First-principles data

DFT-r2SCAN gives Ag3 O8 Pd3 (space group R-3m, rhombohedral) a site magnetic moment (max.) of 0.34 Bohr magnetons, a net magnetization of 0.07 T, a magnitude of the spin polarization at the Fermi level of 99 % and an energy of the lowest non-ferromagnetic order relative to the ferromagnetic state of 30.4 meV per magnetic atom.
In the lab, CoF3 (R-3c) shows an ordered moment of 4.4 μB (for Co, 4.2 K). r2SCAN+U gives CoF3 (space group P4/mbm) a site magnetic moment (max.) of 3.09 Bohr magnetons, a net magnetization of 0.00 T and an energy of the lowest non-ferromagnetic order relative to the ferromagnetic state of -219 meV per magnetic atom.
DFT-PBE gives VCoAs (space group Pnma) a site magnetic moment (max.) of 1.02 Bohr magnetons, a net magnetization of 0.00 T, a magnitude of the spin polarization at the Fermi level of 0.0 % and an energy of the lowest non-ferromagnetic order relative to the ferromagnetic state of -13 meV per magnetic atom.
r2SCAN+rVV10 predicts that F7 Mn2 (space group P21/m, monoclinic) has a site magnetic moment (max.) of 3.23 Bohr magnetons, a net magnetization of 0.00 T and an energy of the lowest non-ferromagnetic order relative to the ferromagnetic state of -1 meV per magnetic atom.
PBE+U predicts that As1 Co1 Fe1 O5 (space group C2/c, monoclinic) has a site magnetic moment (max.) of 3.86 Bohr magnetons, a net magnetization of 0.00 T and an energy of the lowest non-ferromagnetic order relative to the ferromagnetic state of -80 meV per magnetic atom.
HSEsol predicts that K1 Mo3 S3 (space group P63/m, hexagonal) has a site magnetic moment (max.) of 0.06 Bohr magnetons and a net magnetization of 0.02 T.
DFT-r2SCAN gives Mg3 Ni1 O4 (space group Pm-3m, cubic) a site magnetic moment (max.) of 1.55 Bohr magnetons, a net magnetization of 0.00 T and an energy of the lowest non-ferromagnetic order relative to the ferromagnetic state of -211 meV per magnetic atom.
DFT-r2SCAN gives Fe1 Na2 O4 Ti1 (space group P2/m, monoclinic) (remark: the magnetic order is undecided) a site magnetic moment (max.) of 3.53 Bohr magnetons, a net magnetization of 0.00 T, a magnitude of the spin polarization at the Fermi level of 0.0 % and an energy of the lowest non-ferromagnetic order relative to the ferromagnetic state of 0.0 meV per magnetic atom.
DFT-r2SCAN predicts that F4 Ni5 O8 V2 (space group P-1, triclinic) has a site magnetic moment (max.) of 1.66 Bohr magnetons, a net magnetization of 0.00 T and an energy of the lowest non-ferromagnetic order relative to the ferromagnetic state of -7 meV per magnetic atom.
DFT-r2SCAN predicts that Ga3 Gd1 (space group Pm-3m, cubic) has a site magnetic moment (max.) of 7.12 Bohr magnetons, a net magnetization of 0.00 T, a magnitude of the spin polarization at the Fermi level of 0.0 % and an energy of the lowest non-ferromagnetic order relative to the ferromagnetic state of -39.4 meV per magnetic atom.
DFT-r2SCAN predicts that Fe2 Na1 O4 (space group P2/m, monoclinic) has a site magnetic moment (max.) of 3.86 Bohr magnetons, a net magnetization of 0.00 T and an energy of the lowest non-ferromagnetic order relative to the ferromagnetic state of -56 meV per magnetic atom.
In the lab, As1 Fe1 Na1 (P4/nmm) shows an ordered moment of 0.1 μB (for Fe, roughly, in the orthorhombic phase that forms on cooling). DFT-PBE gives As1 Fe1 Na1 (space group P4/nmm, tetragonal) a site magnetic moment (max.) of 2.03 Bohr magnetons, a net magnetization of 0.00 T, a magnitude of the spin polarization at the Fermi level of 0.0 % and an energy of the lowest non-ferromagnetic order relative to the ferromagnetic state of -85 meV per magnetic atom.
DFT-r2SCAN predicts that Co1 Mg1 Mn4 Ni4 (space group Amm2, orthorhombic) has a site magnetic moment (max.) of 3.67 Bohr magnetons, a net magnetization of 1.78 T, a magnitude of the spin polarization at the Fermi level of 97 % and an energy of the lowest non-ferromagnetic order relative to the ferromagnetic state of 38 meV per magnetic atom.
r2SCAN+rVV10 predicts that FeMoCl6 (space group Cc) has a site magnetic moment (max.) of 3.88 Bohr magnetons, a net magnetization of 0.13 T and an energy of the lowest non-ferromagnetic order relative to the ferromagnetic state of -130 meV per magnetic atom.
In the lab, Co2VAl (Fm-3m) shows an ordered moment of 0.92 μB (for Co) and a saturation moment per atom of 0.412 μB (L2_1/B2, partial B2 disorder). DFT-r2SCAN gives Co2VAl (space group Fm-3m) a site magnetic moment (max.) of 1.12 Bohr magnetons, a net magnetization of 0.50 T, a magnitude of the spin polarization at the Fermi level of 100 % and an energy of the lowest non-ferromagnetic order relative to the ferromagnetic state of 106 meV per magnetic atom.
DFT-r2SCAN predicts that Ga1 Ge1 Mn2 Sr1 (space group I4mm, tetragonal) has a site magnetic moment (max.) of 3.90 Bohr magnetons, a net magnetization of 0.00 T, a magnitude of the spin polarization at the Fermi level of 0.0 % and an energy of the lowest non-ferromagnetic order relative to the ferromagnetic state of -148 meV per magnetic atom.
DFT-r2SCAN predicts that Cu1 Eu1 Ni4 (space group P63/mmc, hexagonal) has a site magnetic moment (max.) of 6.62 Bohr magnetons, a net magnetization of 0.73 T and a magnitude of the spin polarization at the Fermi level of 78 %.
DFT-PBE predicts that CsPdCrF6 (space group I-4m2) has a site magnetic moment (max.) of 2.07 Bohr magnetons, a net magnetization of 0.00 T and a magnitude of the spin polarization at the Fermi level of 0.0 %.
DFT-r2SCAN predicts that Bi1 Cr2 Cu1 O6 (space group P1, triclinic) has a site magnetic moment (max.) of 2.17 Bohr magnetons, a net magnetization of 0.43 T and a magnitude of the spin polarization at the Fermi level of 100 %.
DFT-PBE gives Gd6S11 (space group C2) a site magnetic moment (max.) of 6.89 Bohr magnetons, a net magnetization of 0.00 T and an energy of the lowest non-ferromagnetic order relative to the ferromagnetic state of -3 meV per magnetic atom.
In the lab, CsVCl3 (P63/mmc) shows an ordered moment of 1.9 μB (CsNiCl3 type, single crystal, for V, extrapolated to 0 K). DFT-r2SCAN gives CsVCl3 (space group P63/mmc) a site magnetic moment (max.) of 2.40 Bohr magnetons and a net magnetization of 0.00 T.
DFT-r2SCAN predicts that Cu1 Fe1 K1 Se2 (space group I-4m2, tetragonal) has a site magnetic moment (max.) of 3.18 Bohr magnetons, a net magnetization of 0.00 T and an energy of the lowest non-ferromagnetic order relative to the ferromagnetic state of -26 meV per magnetic atom.
r2SCAN+rVV10 predicts that RbNi4O6 (space group R-3m) has a site magnetic moment (max.) of 0.34 Bohr magnetons, a net magnetization of 0.08 T, a magnitude of the spin polarization at the Fermi level of 100 % and an energy of the lowest non-ferromagnetic order relative to the ferromagnetic state of 0.0 meV per magnetic atom.
Experiment gives Fe2 O3 (α, R-3c) an ordered moment of 4.9 μB (for Fe). Experiment gives Fe2 O3 (γ (maghemite)) a saturation magnetisation of 0.503 T (bulk). HSE06+D3 predicts that Fe2 O3 (space group C2/m, monoclinic) has a site magnetic moment (max.) of 3.94 Bohr magnetons, a net magnetization of 0.00 T and an energy of the lowest non-ferromagnetic order relative to the ferromagnetic state of -258 meV per magnetic atom.
DFT-r2SCAN predicts that Co2 Ge1 Zr1 (space group P63/mmc, hexagonal) has a site magnetic moment (max.) of 1.31 Bohr magnetons, a net magnetization of 0.00 T, a magnitude of the spin polarization at the Fermi level of 0.0 % and an energy of the lowest non-ferromagnetic order relative to the ferromagnetic state of -57 meV per magnetic atom.
Measurements on TlCo2Se2 (I4/mmm) find an ordered moment of 0.46 μB (for Co, incommensurate helical structure, moments in ab-plane, neutron diffraction). DFT-r2SCAN predicts that ThCr2Si2-type TlCo2Se2 has a site magnetic moment (max.) of 2.17 Bohr magnetons, a net magnetization of 0.00 T, a magnitude of the spin polarization at the Fermi level of 0.0 % and an energy of the lowest non-ferromagnetic order relative to the ferromagnetic state of -9 meV per magnetic atom.
r2SCAN+U predicts that Au2 Cu3 Ni2 O8 (space group P-1, triclinic) has a site magnetic moment (max.) of 1.72 Bohr magnetons, a net magnetization of 0.06 T and an energy of the lowest non-ferromagnetic order relative to the ferromagnetic state of 9 meV per magnetic atom.
r2SCAN+rVV10 predicts that LiFeI4 (space group P-42c) has a site magnetic moment (max.) of 3.71 Bohr magnetons, a net magnetization of 0.00 T and an energy of the lowest non-ferromagnetic order relative to the ferromagnetic state of -15 meV per magnetic atom.
DFT-r2SCAN gives Ce1 Cu1 Rh1 (space group Pnma, orthorhombic) (remark: the magnetic order is undecided) a site magnetic moment (max.) of 0.31 Bohr magnetons, a net magnetization of 0.07 T, a magnitude of the spin polarization at the Fermi level of 33 % and an energy of the lowest non-ferromagnetic order relative to the ferromagnetic state of 3 meV per magnetic atom.
r2SCAN+U predicts that Fe1 O2 Zn1 (space group C2/m, monoclinic) has a site magnetic moment (max.) of 3.40 Bohr magnetons, a net magnetization of 0.00 T and an energy of the lowest non-ferromagnetic order relative to the ferromagnetic state of -11.3 meV per magnetic atom.
r2SCAN+U gives Fe9Cr3O16 (space group C2/m) a site magnetic moment (max.) of 4.00 Bohr magnetons, a net magnetization of 0.31 T and an energy of the lowest non-ferromagnetic order relative to the ferromagnetic state of -65 meV per magnetic atom.
DFT-r2SCAN predicts that Li1 Na1 O6 Ru2 (space group R-3, rhombohedral) has a site magnetic moment (max.) of 1.30 Bohr magnetons and a net magnetization of 0.00 T.